{"compound": "tetragonal Ti₂Rh (001)", "space_group": "I4/mmm", "system": "19.4-Å-thick slab", "method": "r2SCAN-L", "theoretical energy gap [eV]": 0.00, "observed": "bulk Ti2Rh (phase not stated): band gap 0 eV (a metal, no gap)"}
{"compound": "tetragonal Rb₂MgMnF₆", "space_group": "P4/mmm", "system": "substitutional calcium on the magnesium site, 1 of 4 replaced", "method": "GGA-PBEsol", "remark": "not the ground state", "total magnetic moment per cell [μ_B]": 20, "largest on-site spin moment [μ_B]": 4.308}
{"compound": "CrPdAg2", "space_group": "P4/mmm", "method": "r²SCAN", "mean atomic volume [A^3/atom]": 16.2}
{"compound": "CuInS2", "space_group": "R3m", "system": "(11-20) surface, 5.8 Å film", "method": "r2SCAN+D4", "ionization potential (IP) [eV]": 4.85, "observed": "CuInS2 (I-42d): ionisation energy 5.05 eV"}
{"compound": "monoclinic YSc₅SiSe₃S₂", "space_group": "Cm", "method": "r²SCAN", "density ρ [g/cm³]": 4.385, "average nearest-neighbor distance ⟨dNN⟩ [Å]": 2.654, "lattice parameter a [Å]": 6.645, "b-axis lattice constant [Å]": 11.51, "lattice constant c [Å]": 6.744, "conventional unit-cell parameter β [degrees]": 109.3}
{"compound": "tetragonal Ba₃Sr₄ (101)", "space_group": "I4/mmm", "system": "14.2-Å-thick slab", "method": "r2SCAN+D4", "specific surface energy [J/m2]": 0.39}
{"compound": "stannite Ag₂CdGeSe₄", "system": "substitutional mercury on the silver site, 1 of 8 replaced", "method": "r²SCAN", "lattice parameter a [Å]": 5.944, "lattice constant c [Å]": 12.16, "⟨d⟩ from the doped site to its 4 NNs [Å]": 2.691, "relative variation of the volume per atom [%]": 1.544}
{"compound": "monoclinic Mo₂Si₃C₅", "space_group": "Cm", "method": "r²SCAN", "density of states N(E) averaged over approximately EF ± 0.4 eV [states/eV per atom]": 0.300}
{"compound": "KTlO", "space_group": "C2/m", "system": "(010) surface, 5.4 Å film", "method": "r²SCAN", "specific surface energy [J/m2]": 0.41}
{"compound": "triclinic Sn₃Si₅C₆Ge₂", "space_group": "P1", "system": "substitutional antimony on the silicon site (site 5 of 5), 1 of 10 replaced", "method": "LDA", "remark": "doubtful: it includes the strain energy of another functional's geometry", "ΔE_sub [eV]": 1.58}
{"compound": "MgPdGa", "system": "(10-10) film, about 8 Å thick (on the ordered crystal's own axes)", "method": "MS0", "electron work function [eV]": 4.24}
{"compound": "cubic TaPtSi", "space_group": "F-43m", "method": "HSE", "theoretical energy gap [eV]": 0.00}
{"compound": "hexagonal Ti₃SiGe₂", "space_group": "P6₃/mmc", "system": "neutral vacant titanium site (next to 6 Ge), 36-atom supercell", "method": "HSE", "density of states N(E) averaged over approximately EF ± 0.4 eV [states/eV per atom]": 0.299}
{"compound": "Y2InSn2", "space_group": "P4/mbm", "system": "(100) surface, 7.7 Å film", "method": "HSE", "electron work function [eV]": 3.48}
{"compound": "MgIn2O4", "space_group": "Imma", "method": "DD-RSH-CAM", "theoretical largest Eg near the Fermi energy [eV]": 4.298, "theoretical energy of the lowest unoccupied state relative to the highest occupied state [eV]": 4.298}
{"compound": "rhombohedral LaAuSTe", "space_group": "R-3m", "method": "HSE06+D3(BJ)", "remark": "doubtful", "theoretical energy gap [eV]": 0.21}
{"compound": "orthorhombic InGa₂P₂As", "space_group": "Pmm2", "system": "substitutional silicon on the arsenic site (next to 4 Ga), 1 of 4 replaced", "method": "r²SCAN", "theoretical largest Eg near the Fermi energy [eV]": 1.081, "theoretical energy of the lowest unoccupied state relative to the highest occupied state [eV]": 0.000}
{"compound": "monoclinic NiCu", "space_group": "C2/m", "method": "GGA-PBEsol", "mean atomic volume [A^3/atom]": 10.8}
{"compound": "Ga5AlN6", "space_group": "Pmm2", "system": "neutral O interstitial, 48-atom cell, from the pure elements", "method": "r2SCAN+rVV10", "E_f [eV]": 1.73}
{"compound": "tetragonal BaCu₂O₂", "space_group": "I4₁/amd", "method": "SevenNet-0 (machine-learned potential)", "mean atomic volume [A^3/atom]": 17.0, "observed": "volume 16.48 Å³/atom (diffraction)"}
{"compound": "tetragonal TiNi₂Cu", "space_group": "P4/mmm", "system": "neutral nickel on the copper site, 32-atom supercell", "method": "GGA-PBEsol", "density of states N(E) averaged over approximately EF ± 0.4 eV [states/eV per atom]": 0.504}
{"compound": "tetragonal CuGaAl (100)", "space_group": "P4/nmm", "system": "16.3-Å-thick slab", "method": "HSE", "density of states N(E) averaged over approximately EF ± 0.2 eV [states/eV per atom]": 0.288}
{"compound": "InAlN2", "space_group": "Pmn21", "system": "neutral N vacancy (site 3 of 4), 32-atom cell, from the pure elements", "method": "MACE-MPA-0+D3(BJ) (machine-learned potential)", "E_f [eV]": 4.11}
{"compound": "In6Ga2Te5SeS2", "space_group": "Cm", "method": "MACE-MPA-0+D3(BJ) (machine-learned potential)", "isotropic shear modulus μ (Hill approximation) [GPa]": 12.02, "Hill Young's modulus EH [GPa]": 30.77, "highest Γ-point phonon frequency of the simulation cell [cm⁻¹]": 252.7, "E_mix (ref. In₃GaSe₃S and In₃GaTe₃S, both R3m) [meV/atom]": 10.59, "VRH Poisson's ratio": 0.280}
{"compound": "tetragonal BaCaPb (101)", "space_group": "P4/nmm", "system": "13.3-Å-thick slab", "method": "GGA-PBEsol", "specific surface energy [J/m2]": 0.80}
{"compound": "hexagonal Sr₃PdSn₃Bi₂", "space_group": "P-62m", "method": "GGA-PBEsol", "lowest ω_opt(Γ) (< 0 if imaginary) [cm⁻¹]": 35.27}
{"compound": "tetragonal CaPd₂In₇ (100)", "space_group": "I4/mmm", "system": "4.6-Å-thick slab", "method": "r²SCAN", "electron work function [eV]": 3.92}
{"compound": "rhombohedral Pd₃Zn₂Al₂", "space_group": "R-3m", "method": "WC", "density of states N(E) averaged over approximately EF ± 0.2 eV [states/eV per atom]": 0.261}
{"compound": "tetragonal distrontium stannate", "space_group": "P4₂/ncm", "system": "substitutional manganese on the tin site, 1 of 4 replaced", "method": "GGA-PBEsol", "theoretical largest Eg near the Fermi energy [eV]": 1.240, "theoretical energy of the lowest unoccupied state relative to the highest occupied state [eV]": 1.240, "observed": "undoped Sr2SnO4 (Cmce): optical gap 4.6 eV (roughly, at an unstated temperature, by optical absorption)"}
{"compound": "orthorhombic Ca₂PtPd₃Ga₄", "space_group": "C222", "system": "substitutional zinc on the gallium site (site 2 of 3), 1 of 12 replaced", "method": "GAM", "density of states N(E) averaged over approximately EF ± 0.4 eV [states/eV per atom]": 0.465}
{"compound": "tetragonal Pd₉CuIn₂", "space_group": "P4/mmm", "system": "neutral indium on the palladium site (site 1 of 4), 24-atom supercell", "method": "r²SCAN", "average nearest-neighbor outward relaxation at the defect site [Å]": 0.008, "maximum host-atom displacement [Å]": 0.029}
{"compound": "MgAs₂", "system": "slab model of the (001) surface, ~8 Å thick", "method": "HISS", "ionization potential (IP) [eV]": 5.03}